{"formula": "sodium titanium oxide (Na2Ti6O13)", "sg": "C2/m, monoclinic", "xc": "vdW-DF3-opt2", "enthalpy of formation [eV atom⁻¹]": -3.09, "experiment": "formation enthalpy = -6320 kJ/mol (powder, 298.15 K, hydrofluoric acid solution calorimetry)"}
{"formula": "marcasite-type FeSe2", "sg": "Pnnm", "xc": "PBE0", "C33 [GPa]": 215, "C44 [GPa]": 75.5, "C66 [GPa]": 117}
{"formula": "barium erbium copper oxide (BaEr2CuO5)", "sg": "Pnma, orthorhombic", "xc": "B3LYP", "remark": "in its own antiferromagnetic order; 4f moments left out", "net magnetization [μ_B/atom]": 0.00}
{"formula": "mullite-type Fe4Bi2O9", "xc": "r2SCAN+D3", "remark": "D3 may have made this false", "local spin moment on Fe [μ_B]": 3.81, "local spin moment on O [μ_B]": 0.20, "experiment": "ordered moment = 3.52 μB (single crystal, for Fe, 15 K, single-crystal neutron diffraction)"}
{"formula": "stannite-type ZnCu2GeSe4", "xc": "vdW-DF2", "unit cell dimension a [Å]": 5.848, "lattice parameter c [Å]": 11.713, "experiment": "a = 5.622, c = 11.06 Å (stannite, 300 K)"}
{"formula": "rock-salt LiBr", "sg": "Fm-3m, cubic", "xc": "r2SCANh", "volume [Å^3/atom]": 20.6, "experiment": "volume = 20.81 Å³/atom (diffraction)"}
{"formula": "vacancy-ordered double perovskite SnCs2Br6", "case": "lattice parameters and atomic positions from r2SCAN+rVV10", "xc": "G₀W₀@r2SCAN, plus r2SCAN's shift by spin-orbit coupling", "computed lowest direct bandgap [eV]": 3.50}
{"formula": "RhGa3 intermetallic", "sg": "P42/mnm, tetragonal", "xc": "RPBE", "unit cell dimension a [Å]": 6.598, "lattice parameter c [Å]": 6.745, "experiment": "a = 6.481, c = 6.527 Å (powder XRD)"}